Computed values

Calculations on monoclinic O16Se3Te5 [Pm, no. 6] with r²SCAN+D4 yield an energy of formation of -0.9 eV/atom. With r2SCAN, we obtain for trigonal CGe2Si [P3m1, no. 156] a volume of 16 Å³/atom. Calculations on Eu3Zn2Ga [P4/mmm] with r2SCAN yield a volume of 26 Å³/atom. With PET-OMAD-S (machine-learned potential), we obtain for tetragonal Ni2Si2Zr [I4/mmm, no. 139] (at 7.5 GPa) a shear modulus (Hill average) of 75.30 GPa, a Young's modulus (Hill average) of 200.8 GPa, an elastic constant C11 of 269.0 GPa, an elastic constant C12 of 141.2 GPa, an elastic constant C13 of 176.3 GPa and an elastic constant C33 of 286.9 GPa. Calculations on Sr3ZnN2O [P4/mmm] with PBEsol (remark: doubtful) yield a mean electronic relative permittivity of 5.752, a mean lattice thermal conductivity at 300 K of 5.124 W/(m K), a lattice thermal conductivity across the c axis at 300 K of 5.157 W/(m K), a lattice thermal conductivity along the c axis at 300 K of 5.057 W/(m K), a mean lattice thermal conductivity at 300 K with a single isotope of each element of 5.202 W/(m K) and a long-wavelength refractive index (mean over directions) of 2.398. Calculations on rhombohedral Cl6K2PbSn [R3, no. 146] with PBEsol yield a lowest optical phonon at the zone centre (negative if imaginary) of 57.03 cm⁻¹, a mean electronic relative permittivity of 3.833, a long-wavelength refractive index (mean over directions) of 1.958 and a birefringence (extraordinary less ordinary index) of -0.012. Calculations on orthorhombic Au3Cu5 [Cmmm, no. 65] (at 12 GPa) with PET-MAD-S 1.6 (machine-learned potential) yield a lowest optical phonon at the zone centre (negative if imaginary) of 68.68 cm⁻¹. With vdW-DF3-opt1, we obtain for Mg3Hf2Zr4In3 [P-1] a density of states within about 0.4 eV of the Fermi level of 0.840 states/eV per atom. Calculations on PbZn3Se4 [R3m] with HSE06 yield an energy of formation of -0.7 eV/atom. With HSE06, we obtain for orthorhombic Al3InN4 [Amm2, no. 38] (+3% biaxial strain in the (001) plane) a theoretical band gap of 3.1 eV. With PBEsol, we obtain for BaSr2CaSe2S2 [P2/m] a static permittivity of 15. Calculations on GaAlN2 [P4/mmm] (+1.5% uniaxial strain along [100]) with PBEsol yield a lowest optical phonon at the zone centre (negative if imaginary) of 214.0 cm⁻¹, a mean electronic relative permittivity of 6.574, a mean lattice thermal conductivity at 300 K of 20.93 W/(m K), a lattice thermal conductivity across the c axis at 300 K of 21.70 W/(m K), a lattice thermal conductivity along the c axis at 300 K of 19.39 W/(m K) and a mean lattice thermal conductivity at 300 K with a single isotope of each element of 21.04 W/(m K). Measurements on Al0.5Ga0.5N (alloy, P63mc) find an electronic permittivity of 4.4 (film, in the basal plane, infrared ellipsometry). With PET-OMAD-S (machine-learned potential), we obtain for TaMoRu3Ir3 [P-6m2] an energy of formation of -0.4 eV/atom. With LDA, we obtain for orthorhombic I4Na2Pb [Cmmm, no. 65] a mean electron mass of 0.37 m_e. With MACE-MPA-0 (machine-learned potential), we obtain for tetragonal CdMg2Zr2 [I4/mmm, no. 139] (on the lattice of Mg2Zr2Zn) (remark: without LO-TO splitting) a top optical phonon of 254 cm-1. With PBEsol, we obtain for tetragonal CdGa2Zr [P4/mmm, no. 123] a volume of 18 Å³/atom. Calculations on rhombohedral AuLa2Pt [R-3m, no. 166] with PBEsol yield an energy of formation of -0.9 eV/atom. With PET-MAD-S 1.6 (machine-learned potential), we obtain for monoclinic AlAsN3Sb3 [Pm, no. 6] (remark: without LO-TO splitting) a top optical phonon of 719 cm-1. Calculations on MgSiO3 [R32] with B3PW91 yield a theoretical band gap of 7.5 eV. In experiments on MgSiO3 (enstatite, Pbca), the band gap is 8.8 eV (300 K, normal-incidence specular reflectance). Calculations on Ba3SrHf2S8 [C2] with PET-OMat-S (machine-learned potential) yield a lowest optical phonon at the zone centre (negative if imaginary) of 45.93 cm⁻¹. Calculations on Tl2Ga2S3Te [P3m1] (at 2 GPa) with HSE06+D3(BJ) yield a theoretical smallest direct gap of 0.742 eV. Calculations on Y6AlGaSe4 [C2/m] with HSE06 yield a theoretical band gap of 0.0 eV. Calculations on TaNbRu [Fmm2] with HSE06 yield a theoretical band gap of 0.0 eV. With HSE12, we obtain for CaIrO3-type magnesium metagermanate (-0.5% biaxial strain in the (100) plane) a theoretical smallest direct gap of 5.372 eV. When unstrained MgGeO3 (Pbca) is measured, the optical gap is 5.68 eV (polycrystal, 295 K, diffuse reflectance). With MS-PBEl, we obtain for monoclinic CdSSeZn [Cm, no. 8] (at 0.5 GPa) (remark: doubtful: the cell isn't fully relaxed) a volume of 24 Å³/atom. Calculations on tetragonal VWZr [P4/nmm, no. 129] with PBEsol yield a volume of 17 Å³/atom. Calculations on AlGeO3 [P-31m] with PBEsol yield a lowest optical phonon at the zone centre (negative if imaginary) of 191.8 cm⁻¹, a mean electronic relative permittivity of 3.588, a mean lattice thermal conductivity at 300 K of 39.16 W/(m K), a lattice thermal conductivity across the c axis at 300 K of 44.53 W/(m K), a lattice thermal conductivity along the c axis at 300 K of 28.41 W/(m K) and a mean lattice thermal conductivity at 300 K with a single isotope of each element of 40.54 W/(m K). With PBEsol, we obtain for hexagonal dipotassium diselenide (KSe) [P63/mmc, no. 194] a theoretical smallest direct gap of 0.890 eV. With PBEsol, we obtain for Ca4Zn3HgAs4 [P1] (remark: without LO-TO splitting) a top optical phonon of 224 cm-1. With HSE06, we obtain for SrCo2GeP [I4mm] a density of states within about 0.2 eV of the Fermi level of 0.277 states/eV per atom. With PBEsol, we obtain for Cd3ZnSe4 [R3m] (on the lattice of Cd3ZnS4) (remark: without LO-TO splitting) a top optical phonon of 263 cm-1. Calculations on Sr2ScBiO6 [R-3] (on the lattice of Ba2ScBiO6) with PBEsol (remark: without LO-TO splitting) yield a top optical phonon of 635 cm-1.